AlGeP (Cm) by DSH+SOC -> computed band gap 1.17 eV
alpha-WP$_{2}$, +3.6% shear strain between [100] and [010] by PBEsol -> computed band gap 0.00 eV; vs experimental value: unstrained WP2 (Cmc21): band gap = 0 eV (a metal, no gap)
MgC$_{2}$ (P4$_{2}$/mnm), +1.6% biaxial strain in the (110) plane, other dimensions held by PBEsol (remark: without LO-TO splitting) -> highest phonon wavenumber at q = 0 (without LO–TO splitting) 1946 1/cm
NbVO$_{5}$ (Pmn2$_{1}$), +0.8% biaxial strain in the (001) plane by HSE06 -> computed band gap 3.29 eV
BeZn$_{3}$S$_{4}$ (P$\bar{4}$m2) by MACE-MPA-0+D3(BJ) (machine-learned potential) -> lowest optical phonon frequency at Γ (imaginary shown as negative) 78.86 1/cm
Pb$_{2}$FeWO$_{6}$ (Fm$\bar{3}$m), on the lattice of Ba2FeWO6 by LAK -> magnetic moment 0.40 μB per atom
MnRh$_{2}$Al$_{3}$ (P4/mmm) by revTPSS -> DOS near E$_{F}$ (about ±0.4 eV) 0.365 states/eV per atom, spin polarization P close to the Fermi level -5.64 %, largest local spin magnetic moment μ$_{spin}$ 2.446 μB
Na$_{2}$Li$_{2}$SnO$_{4}$ (C2/m) by SevenNet-l3i5+D3(BJ) (machine-learned potential) -> formation energy per atom -1.85 eV atom⁻¹
Mg4LaY (F-43m), -4.5% biaxial strain in the (110) plane, other dimensions held by r2SCAN -> DOS near E$_{F}$ (about ±0.2 eV) 0.844 states/eV per atom, total energy per atom referenced to zero strain 36.25 meV per atom, mean in-plane normal stress in the tension-positive convention -5.236 GPa
Ta2AuAl (Cmm2) by HSEsol+SOC -> computed band gap 0.00 eV
CaZrHf$_{2}$O$_{7}$ (C2) by SOGGA -> relative permittivity ε$_{r}$ (electronic contribution, averaged over directions) 3.822, orientationally averaged refractive index in the long-wavelength limit 1.955
GaAl$_{4}$N$_{2}$As$_{3}$ (I$\bar{4}$m2) by PBEsol -> lowest optical phonon frequency at Γ (imaginary shown as negative) 61.45 1/cm
AgZnAsO4 (I-4), +1.5% biaxial strain in the (001) plane by HLE16 -> relative permittivity ε$_{r}$ (electronic contribution, averaged over directions) 2.763, orientationally averaged refractive index in the long-wavelength limit 1.662, signed birefringence (n$_{ε}$ − n$_{ω}$) -0.047
MgAu$_{2}$SiSe$_{4}$ (I$\bar{4}$2m) by vdW-DF-cx -> formation energy per atom -0.26 eV atom⁻¹
AsOF (Pna21), +2% uniaxial strain along [001] by r²SCAN50 -> computed band gap 8.34 eV
MgHgS2 (P-4m2) by r2SCAN -> density 4.947 g cm⁻³, average distance from each atom to its closest neighbor 2.479 angstrom, a-axis lattice constant 4.122 angstrom, c-axis lattice parameter 5.710 angstrom, minimum nearest-neighbour distance for Hg 2.568 angstrom
Sc$_{2}$Se$_{2}$Te (Immm) by rSCAN -> m$_{e}$* 0.60 m₀
Pb$_{3}$HgTe$_{4}$ (R3m) by vdW-DF3-opt2 (remark: doubtful: it includes the strain energy of another functional's geometry) -> formation energy per atom -0.11 eV atom⁻¹
HfSiO4 (I41/amd) by WC (remark: doubtful: it includes the strain energy of another functional's geometry) -> formation energy per atom -3.21 eV atom⁻¹; vs experimental value: formation enthalpy = -2050 kJ/mol (powder, 298 K, drop solution calorimetry)
ZnIn$_{2}$ (Cmmm) by vdW-DF3-opt1 -> computed band gap 0.00 eV
SbSeBr (P6$_{3}$mc) by rev-vdW-DF2 -> average volume per atom 30.1 A^3/atom
BaMgGeSe4 (P4/nbm) by r2SCAN (remark: without LO-TO splitting) -> highest phonon wavenumber at q = 0 (without LO–TO splitting) 340 1/cm
Sc3In3Al2N8 (P2/m) by r2SCAN -> ε(0) 49.5
tetragonal scheelite BiVO$_{4}$ (I4$_{1}$/a), +3% biaxial strain in the (110) plane, other dimensions held by r2SCAN (remark: doubtful: two programs disagree under PBEsol) -> shortest V–X distance (X in the first shell) 1.682 angstrom
Cs₃KRb₂Au₃Br₃ (Cm, monoclinic) by PET-MAD-S 1.6 (machine-learned potential) -> formation energy per atom -1.17 eV atom⁻¹
chalcopyrite CuBSe$_{2}$, +1% biaxial strain in the (001) plane by r²SCAN+D3(BJ) -> lowest optical phonon frequency at Γ (imaginary shown as negative) 75.89 1/cm, relative permittivity ε$_{r}$ (electronic contribution, averaged over directions) 8.795, orientationally averaged refractive index in the long-wavelength limit 2.966
CuSiO$_{3}$ (Pmma), -3% uniaxial strain along [010] by rVV10 (remark: not the ground state) -> magnetic moment 0.20 μB per atom
Hf$_{2}$Ta$_{3}$N$_{4}$ (P$\bar{3}$m1), on the lattice of Hf2Zr3N4 by r²SCAN+SOC -> computed band gap 0.00 eV
Cd$_{2}$PAt (I$\bar{4}$2d) by N12-SX -> computed band gap 1.59 eV
Ca$_{3}$AlAsO$_{3}$ (P6$_{3}$/mmc) by PBEsol -> computed minimum direct energy gap 0.812 eV
rock-salt TiN (Fm$\bar{3}$m), -2.4% biaxial strain in the (111) plane by LAK -> DOS near E$_{F}$ (about ±0.2 eV) 0.408 states/eV per atom, avg. Fermi velocity v$_{F}$ 7.220 10⁵ m/s, total energy per atom referenced to zero strain 20.13 meV per atom, mean in-plane normal stress in the tension-positive convention -14.93 GPa
Zr2N2O (I4/mmm) by PBEsol -> lowest optical phonon frequency at Γ (imaginary shown as negative) 163.2 1/cm, relative permittivity ε$_{r}$ (electronic contribution, averaged over directions) 5.899, mean κ$_{lat}$ (T = 300 K) 22.73 W/(m·K), lattice contribution to the thermal conductivity normal to the c axis at 300 K 27.15 W/(m·K), average κ$_{L}$ at 300 K (isotopically pure) 23.07 W/(m·K), orientationally averaged refractive index in the long-wavelength limit 2.429